CdInGa4 in I-4m2; PBEsol; DOS within ~0.4 eV of E_F: 0.388 states/eV per atom; largest normal-mode wavenumber at the simulation cell's Brillouin-zone center: 218.9 cm⁻¹
ordered Cd0.75Mg0.25Se0.25Te0.75 in R3m; PET-OMAD-S (machine-learned potential); cell volume per atom: 32.3 A^3/atom
VZn3Ga3 in R-3m; PET-MAD-S 1.6 (machine-learned potential); c44: 42.81 GPa; Poisson's ratio ν_H in the Hill approximation: 0.263; longitudinal sound velocity v_l (polycrystalline): 4.828 km/s; S-wave velocity of the polycrystalline material: 2.736 km/s; Debye characteristic temperature from elastic data: 362.7 K
ordered Cd0.8Mg0.2S in I-4m2; r²SCAN; formation energy from the elements: -0.99 eV atom⁻¹
MoGa in Cmcm; r2SCAN+rVV10; formation energy from the elements: 0.04 eV atom⁻¹
Cs2Ba2BiSb in P-4m2; HSE06; D_calc: 4.478 g/cm³; mean distance to the closest neighbouring atom: 3.736 Å; lattice parameter a: 6.112 Å; cell parameter along the c axis: 17.30 Å; avg. NN distance at the Cs site (4 neighbors): 3.744 Å
K2CaMgAs2 in P-4m2; vdW-DF-cx; cell volume per atom: 29.7 A^3/atom
La3N2Se in C2/m; HSE06; DOS within ~0.4 eV of E_F: 0.194 states/eV per atom
orthorhombic BaSi2, +1% uniaxial strain along [001]; PBEsol; cell volume per atom: 27.9 A^3/atom; vs experimental value: unstrained BaSi2 (Pnma): volume 29.03 Å³/atom (diffraction)
RuRh2 in I4/mmm; r²SCAN; ab-plane electron-phonon resistivity at 300 K: 6.442 μΩ cm; ρ_ph(300 K) along c: 9.341 μΩ cm; EPC constant λ: 0.435; electron mean free path at 300 K: 7.555 nm
Ag2ZnHfTe4 in I-42m; PBEsol (remark: without LO-TO splitting); highest optical phonon frequency at Γ: 182 cm⁻¹
HfZr2Pt3Ni3Zn3 in Imm2; PBEsol; DOS within ~0.4 eV of E_F: 0.632 states/eV per atom; largest normal-mode wavenumber at the simulation cell's Brillouin-zone center: 215.7 cm⁻¹
ordered VTa0.5Nb0.5N2 in P3m1; v2-sregTM; DOS within ~0.2 eV of E_F: 0.583 states/eV per atom
PbAg2Se2 in P-3m1; vdW-DF-C09 (remark: without LO-TO splitting); highest optical phonon frequency at Γ: 171 cm⁻¹
Te2Se in R3m; r2SCAN+D3(BJ); cell volume per atom: 30.8 A^3/atom
BeMgSn2P4 in I-42m; r²SCAN (remark: without LO-TO splitting); highest optical phonon frequency at Γ: 529 cm⁻¹